Simulation summary

Within DD-r2SCANH, a neutral Cd interstitial (Cdᵢ) in trigonal Cd₆Zn₂SSe₇ (space group No. 156) (48-atom simulation cell) is found to have a calculated maximum bandgap in the neighbourhood of the Fermi energy of 0.942 eV and a calculated energy separation between the highest filled and lowest empty states of 0.804 eV.

Experiment gives Y2O3 (Ia-3) a band gap of 5.6 eV (cubic). cubic Y2O3 (space group Ia-3) was studied in HSE, where its calculated maximum bandgap in the neighbourhood of the Fermi energy equals 5.742 eV and its calculated energy separation between the highest filled and lowest empty states equals 5.742 eV.

Within HSE, a Mg atom occupying a Bi lattice site (Mg(Bi)) in tetragonal Bi₂O₂Te (space group No. 139) (doped with 5.56% magnesium) is found to have a calculated maximum bandgap in the neighbourhood of the Fermi energy of 0.334 eV and a calculated energy separation between the highest filled and lowest empty states of 0.000 eV.

Within DSH, triclinic CdAl₂S₃Se (space group No. 1) is found to have a calculated maximum bandgap in the neighbourhood of the Fermi energy of 4.238 eV and a calculated energy separation between the highest filled and lowest empty states of 4.238 eV.

monoclinic Cd₈S₂Se₅Te (space group No. 8) was studied in HSE, where its calculated maximum bandgap in the neighbourhood of the Fermi energy equals 1.156 eV and its calculated energy separation between the highest filled and lowest empty states equals 1.156 eV.

As measured, undoped GeO2 (rutile, P42/mnm) has a band gap of 4.68 eV (10 K, optical absorption). A Se atom occupying a Ge lattice site (Se(Ge)) in alpha-PbO2-type GeO₂ (1/8 substitution) was studied in HSE, where its calculated maximum bandgap in the neighbourhood of the Fermi energy equals 3.290 eV and its calculated energy separation between the highest filled and lowest empty states equals 3.290 eV.

rhombohedral NaAgC₂N₂ (space group No. 166) was studied in PBE0-1/3, where its calculated maximum bandgap in the neighbourhood of the Fermi energy equals 5.133 eV and its calculated energy separation between the highest filled and lowest empty states equals 5.133 eV.

Al substituting for Ga (site 1 of 2) in BaGa2O4 (space group Cc) (1 in 8) was studied in DD-r2SCANH, where its calculated maximum bandgap in the neighbourhood of the Fermi energy equals 6.387 eV and its calculated energy separation between the highest filled and lowest empty states equals 6.387 eV.

Within r²SCAN, a neutral H interstitial in ZnBi2MnO6 (space group R3) (30-atom cell) (remark: doubtful) is found to have a calculated maximum bandgap in the neighbourhood of the Fermi energy of 0.572 eV.

A Zn atom occupying a Ga lattice site (Zn(Ga)) (site 1 of 2) in monoclinic InGa₃Al₂As₆ (indium gallium aluminum arsenide) (space group No. 5) (1/12 substitution) was studied in HSE, where its calculated maximum bandgap in the neighbourhood of the Fermi energy equals 1.514 eV and its calculated energy separation between the highest filled and lowest empty states equals 0.000 eV.

A Sr atom occupying a Mo lattice site (Sr(Mo)) in hexagonal Mg₂Mo₃O₈ (magnesium molybdenum oxide) (space group No. 186) (1/6 substitution) was studied in DD-r2SCANH (remark: doubtful: the cells may differ in a second way, such as a distortion that only some of them made, so their differences needn't come from the stated change), where its calculated maximum bandgap in the neighbourhood of the Fermi energy equals 1.441 eV and its calculated energy separation between the highest filled and lowest empty states equals 1.441 eV.

Within r²SCAN, triclinic Ga₇PAs₅Sb (space group No. 1) is found to have a calculated maximum bandgap in the neighbourhood of the Fermi energy of 0.798 eV and a calculated energy separation between the highest filled and lowest empty states of 0.798 eV.

rhombohedral Mg₂Cd₂Se₃Te (space group No. 160) was studied in HSE, where its calculated maximum bandgap in the neighbourhood of the Fermi energy equals 1.403 eV and its calculated energy separation between the highest filled and lowest empty states equals 1.403 eV.

In the lab, undoped Ca2SnO4 (Pbam) shows a band gap of 5.05 eV. A Pb atom occupying a Sn lattice site (Pb(Sn)) in orthorhombic Ca₂SnO₄ (calcium tin oxide) (space group No. 55) (1/4 substitution) was studied in r²SCAN, where its calculated maximum bandgap in the neighbourhood of the Fermi energy equals 2.838 eV and its calculated energy separation between the highest filled and lowest empty states equals 2.838 eV.

A P atom occupying a S lattice site (P(S)) (next to 1 Mo and 2 Ti) in monoclinic TiMo₂S₃Se₃ (space group No. 8) (1/9 substitution) was studied in SCAN+rVV10, where its calculated maximum bandgap in the neighbourhood of the Fermi energy equals 0.304 eV.

Experimentally, undoped SrCu2O2 (I41/amd) has a band gap of 3.3 eV (298 K). A Rh atom occupying a Cu lattice site (Rh(Cu)) in tetragonal SrCu₂O₂ (strontium copper oxide) (space group No. 141) (1/12 substitution) was studied in LDA (remark: doubtful: the moment doesn't fit the electron count, so bands are partly filled on this k-mesh), where its calculated maximum bandgap in the neighbourhood of the Fermi energy equals 1.131 eV and its calculated energy separation between the highest filled and lowest empty states equals 0.000 eV.